First-principles data

## SiGe<sub>5</sub>N<sub>8</sub> (I-4, #82), (001) plane strained biaxially by +0.75%
PBE results
remark: doubtful
hole effective mass (harmonic mean over directions): 1.475 mₑ

## Ba2LaTaO6 (C2/m), +2% biaxial strain in the (001) plane
PBEsol results
hole effective mass (harmonic mean over directions): 1.880 mₑ
E<sub>strained</sub> − E<sub>unstrained</sub>: 6.564 meV atom⁻¹
average in-plane stress (tensile positive): 3.405 GPa

## Co (Fm-3m, #225)
PBE results
volume per atom: 11 A^3/atom
measured: volume = 11.13 Å³/atom (diffraction)

## Fe (Fm-3m, #225)
r2SCAN results
DOS at E<sub>F</sub>: 0.764 states/eV per atom
average v<sub>F</sub>: 4.651 10⁵ m/s
DOS spin polarization near E<sub>F</sub>: -65.77 %